PBEsol+DMFT predicts that orthorhombic B4 Co1 Cr4 Ni1 [Pmmm] has a highest long-lived on-site d-electron moment in the paramagnetic (PM) phase of 0.225 μ_B, a largest instantaneous d-shell moment m$_{inst}$ of 1.937 μ_B and an effective mass enhancement of 1.306.
HSE06 gives trigonal Mg2 Pb1 Se2 Te1 [P3m1] a calculated E$_g$ of 1.14 eV.
r2SCAN gives rhombohedral Cd3 S2 Sn2 Te3 [R3m] a volume per atom of 26.5 Å^3/atom.
HSE12s predicts that rhombohedral Ag1 Au2 Ba4 Bi1 [R3m] (R3m-type order, 75% pairs of dissimilar atoms) (remark: doubtful: it includes the strain energy of another functional's geometry) has a total energy with respect to the R-3m-ordered phase of 0.605 meV per atom.
r2SCAN gives KRbCd2Ir2Cl12 [C2] (+2% uniaxial strain along [100]) a volume per atom of 29.3 Å^3/atom.
r2SCAN gives cubic Li1 Lu1 Rh1 Sb1 [F-43m] a volume per atom of 17.4 Å^3/atom.
OFR2 gives tetragonal Cr2 N4 Nb1 W4 Zr1 [I4mm] (ε_[001] = -1.2%, uniaxial) a calculated E$_g$ of 0.00 eV.
PBEsol predicts that monoclinic Al1 Co2 Cu4 [C2/m] has an electronic density of states near the Fermi level (within about 0.2 eV) of 0.808 states/eV per atom, a spin polarization around the Fermi energy of -37.41 % and a maximum site-projected spin moment of 0.875 μ_B.
HSEsol+SOC gives tetragonal Cu2 Hf1 Rh4 Si1 [P4/mmm] an electronic density of states near the Fermi level (within about 0.2 eV) of 0.312 states/eV per atom.
HSE06 predicts that rhombohedral Ca1 Li4 P2 [R-3m] has a calculated E$_g$ of 1.74 eV.
r2SCAN predicts that orthorhombic MnAl$_6$ (ε_[010] = -2.4%, uniaxial) has an electronic density of states near the Fermi level (within about 0.4 eV) of 0.294 states/eV per atom, an energy difference ΔE with respect to the unstrained lattice of 5.211 meV per atom and a uniaxial stress (tension positive) of -4.694 GPa.
WC gives KBiCl6 [R-3m] a calculated E$_g$ of 0.69 eV.
OFR2 gives hexagonal N4 Ru1 Ti2 Zr1 [P-6m2] a volume per atom of 10.4 Å^3/atom.
HSE06 gives orthorhombic Ba1 O5 Ti2 [Pnma] (ε_[010] = +0.8%, uniaxial) a calculated E$_g$ of 4.43 eV. As measured, Ba1 O5 Ti2 (C2) has an optical gap of 3.4 eV (roughly, at an unstated temperature, from the optical absorption edge, on a single crystal).
HLE16 gives Ca3AsClBr2 [P4/mmm] a CBM effective mass of 0.64 mₑ.
HSE06+D3(BJ) gives C3H5NTe2 [P-1] (on the lattice of C3H5NSe2) (remark: without LO-TO splitting) a highest-frequency Γ mode without LO–TO splitting of 3168 cm^-1.
M11-L predicts that WOBr4 [I4] (-0.75% biaxial strain in the (001) plane) has a calculated smallest direct gap of 1.460 eV.
bond-order (force field) predicts that zincblende CdSe (under biaxial strain of +1.6% in the (110) plane) has an energy difference ΔE with respect to the unstrained lattice of 3.834 meV per atom and an average in-plane normal stress (+ tensile, − compressive) of 1.377 GPa.
HLE17 gives tetragonal Ag1 Al1 Ge1 O4 [I-4] a CBM effective mass of 0.60 mₑ.
r2SCAN+D3(BJ) gives orthorhombic C1 O1 [Pnma] (pressurized to 2 GPa) a volume per atom of 15.6 Å^3/atom.
rVV10 gives tetragonal CH$_4$N$_2$Se [P-42$_1$m] (under biaxial strain of +1% in the (001) plane) a CBM effective mass of 1.76 mₑ.
PBEsol predicts that rhombohedral Co1 Ru6 [R-3m] has a ΔH$_f$ of 0.15 eV per atom.
rev-vdW-DF2 predicts that monoclinic Pt1 Se3 Te1 V1 [Cm] (biaxially strained by +3% in the (100) plane, cell otherwise fixed) has a maximum site-projected spin moment of 1.137 μ_B, an energy difference ΔE with respect to the unstrained lattice of 15.66 meV per atom and an average in-plane normal stress (+ tensile, − compressive) of 3.743 GPa.
HSE06 gives tetragonal As1 K1 Na2 O4 [I-42m] a volume per atom of 15.3 Å^3/atom.